## KRbSn2O3 (R-3m)
DFT-r2SCAN results
average volume per atom: 22.4 Å³/atom

## BaSrTiVO6 (Pmmm)
DFT-PBE results
average volume per atom: 12.3 Å³/atom

## ordered Al0.5Ga0.5P0.5As0.5 (Cm)
PET-MAD-S 1.6 (machine-learned potential) results
average volume per atom: 21.6 Å³/atom

## dhcp aluminium
EAM (force field) results
average volume per atom: 16.7 Å³/atom
experimental value: Al (Fm-3m): volume 16.60 Å³/atom (diffraction)

## ordered Sc0.6In0.4N (I4/mmm)
DFT-PBE results
average volume per atom: 12.2 Å³/atom

## CuAu-ordered AlGaAs2 (P-4m2)
GFN1-xTB (tight binding) results
average volume per atom: 22.8 Å³/atom

## ordered Sn0.75Si0.25 (P-4m2)
DFT-PBEsol results
average volume per atom: 30.7 Å³/atom

## LaPd2As2 (Fmmm)
vdW-DF-cx results
average volume per atom: 19.2 Å³/atom

## MgCd4ZnSeS5 (Pm)
DFT (LDA) results
average volume per atom: 23.3 Å³/atom

## In3GaAs2P2 (Amm2)
PBE+D3(BJ) results
average volume per atom: 25.6 Å³/atom

## B1 zirconium mononitride
DFT-r2SCAN results
average volume per atom: 12.1 Å³/atom
experimental value: volume 11.99 Å³/atom (diffraction)

## Ta3Nb2CrN6 (P3)
DFT-PBEsol results
average volume per atom: 10.9 Å³/atom

## Ta2O5 (Cm)
DFT-PBEsol results
average volume per atom: 12.8 Å³/atom
experimental value: Ta2O5 (Pmmm): volume 12.73 Å³/atom (diffraction)

## EuZn2P2 (P-3m1)
DFT-PBEsol results
average volume per atom: 18.8 Å³/atom

## LaZn2 (Imma)
DFT-PBEsol results
average volume per atom: 21.1 Å³/atom
experimental value: volume 23.00 Å³/atom (diffraction)

## ordered Hf0.25Ti0.75O2 (P1)
DFT-PBE results
average volume per atom: 12.4 Å³/atom